Calculated properties

HISS+SOC predicts that Rb2TlI3 (Immm) (-0.75% biaxial strain in the (001) plane) has a calculated direct band gap of 3.789 eV, a ΔE vs. the undeformed cell of 0.353 meV/atom and a mean in-plane stress (negative in compression) of -0.159 GPa.

DSH gives K2CdSnS4 (I-42m) (at 6 GPa) a calculated direct band gap of 4.089 eV.

DD-RSH-CAM predicts that CsIrS2 (R-3m, #166) has a calculated direct band gap of 2.786 eV.

hybrid DFT (HSE06) predicts that TeSe3O12 (P2) (+3% shear strain between [001] and [010]) has a calculated direct band gap of 2.811 eV.

AM05 predicts that Pb4HgS2Se3 (R3m, #160) has a calculated direct band gap of 0.967 eV.

revM11 gives RbLiCaTe2 (I-4m2, #119) a calculated direct band gap of 7.448 eV.

mTASK predicts that Ca3STe2 (P-3m1, #164) (lattice parameters set to Sr3STe2 values) has a calculated direct band gap of 4.305 eV.

HSE06+D3 predicts that LaBrI2 (Cmcm, #63) (+3% (010) biaxial strain) has a calculated direct band gap of 3.629 eV, a ΔE vs. the undeformed cell of 12.89 meV/atom and a mean in-plane stress (negative in compression) of 1.735 GPa.

PBE0@PBE predicts that Cs3TaO8 (I-42m, #121) has a calculated direct band gap of 6.500 eV.

HISS gives BeZnSnPbP4 (I-4, #82) (lattice parameters set to BeZnSnPbAs4 values) a calculated direct band gap of 1.212 eV.

DFT-PBEsol predicts that ScLiTe2 (R3m, #160) has a calculated direct band gap of 0.986 eV.

GLLB-SC predicts that cubic BN (+1.2% uniaxial strain parallel to [001]) has a calculated direct band gap of 11.31 eV. Experimentally, BN (hexagonal layered, P63/mmc) has a smallest direct gap of 6.36 eV (film, 300 K, photocurrent excitation spectroscopy).

hybrid DFT (HSE06) gives Mg3CdZn2O6 (P3m1) a calculated direct band gap of 1.963 eV.

hybrid DFT (HSE06) gives PbTiF6 (Fm-3m, #225) a calculated direct band gap of 5.597 eV.

evGW0@r2SCAN predicts that SrClI (P4/nmm, #129) (lattice parameters set to SrBrI values) has a calculated direct band gap of 6.220 eV.

hybrid DFT (HSE06) gives ordered Ga0.2Al0.8N (I-4, #82) a calculated direct band gap of 4.976 eV.

DFT-PBEsol predicts that RbTaF6 (Fm-3m, #225) (-1% uniaxial strain parallel to [001]) has a calculated direct band gap of 6.651 eV.

hybrid DFT (HSE06) gives K2TaNbO6 (Imm2) a calculated direct band gap of 3.563 eV.

DFT (r2SCAN) gives AlScIn2N4 (C2/m) a calculated direct band gap of 2.372 eV.

hybrid DFT (HSE06) gives Cs2Li2SSe (P4mm, #99) a calculated direct band gap of 3.416 eV.

r2SCANh predicts that InS (R-3m, #166) (sheared by +4.5% between the [11-20] and [0001] axes) has a calculated direct band gap of 1.793 eV. As measured, unstrained InS (β, orthorhombic) has a smallest direct gap of 2.58 eV.

DD-r2SCANH gives Cs2Rb2BeAsP (R3m, #160) (+2.25% equibiaxial strain in (0001), other strain components zero) a calculated direct band gap of 2.199 eV.

hybrid DFT (HSE06) gives InAlS3 (R32) a calculated direct band gap of 2.700 eV.

GFN1-xTB (tight binding) predicts that Zr3S2Se4 (R3, #146) (+2% uniaxial strain parallel to [0001]) (remark: doubtful: it relaxed to a cell whose proportions differ from the given one's by over 8%) has a calculated direct band gap of 0.234 eV.